First-principles data

1. LuO₇ScSi₂ [C2, no. 5], +5.4% shear strain between [010] and [001]: MACE-MPA-0 (machine-learned potential) ΔE vs. the undeformed cell 8.734 meV per atom, tangential stress 4.217 GPa
2. Cl₁₆Ga₄Hg₁₁P₄ [C2/m, no. 12]: r2SCAN+D4 electron effective mass m* 0.64 m₀
3. HgO₆Sn₂Zn [R3, no. 146], -1.2% biaxial strain in the (0001) plane: HSE06@PBE calculated energy band gap 2.08 eV
4. LiRuZn₂ [Fm3̄m, no. 225]: MACE-MPA-0 (machine-learned potential) (remark: without LO-TO splitting) maximum zone-center phonon frequency (no LO-TO splitting) 340 cm-1
5. Au₂FeO₄Sc [C2/m, no. 12], -1% biaxial strain in the (001) plane: PBE0 net magnetic moment μ 0.00 Bohr magnetons per atom
6. Cu₅In [Pmm2, no. 25]: DFT (PBEsol) density of states within about 0.4 eV of the Fermi energy 0.302 states/eV per atom
7. BrNiS, 2D sheet: PW91 vacuum work function 5.54 eV
8. YSc2GaN4 [R-3m], R-3m order with 40% unlike pairs: DFT (PBE) E_rel (reference: R3m ordering, 20% unlike pairs) 6.013 meV per atom
9. PtS [P42/mmc], -1.5% biaxial strain in the (100) plane: DFT (PBEsol) ΔE vs. the undeformed cell 8.310 meV per atom, direction-averaged in-plane stress σ_ip (positive for tension) -4.894 GPa
10. SiV2MoO10, sheet: DFT-LDA CBM depth below vacuum 6.62 eV
11. Sr2InTaO6 [Fm-3m]: DFT (PBEsol) density ρ 6.958 g/cm^3, average nearest-neighbour interatomic distance 2.161 Å, lattice parameter a 8.149 Å, mean distance between the indium site and the 6 closest atoms 2.112 Å; vs measured: a = 8.212 Å (diffraction)
12. LaSi2TaO8 [I-4m2]: SevenNet-l3i5 (machine-learned potential) c44 49.97 GPa, ν_H 0.340, v_L (polycrystal) 6.614 km s⁻¹, S-wave velocity of the polycrystalline material 3.255 km s⁻¹, elastic-constant Debye temperature T_D 474.8 K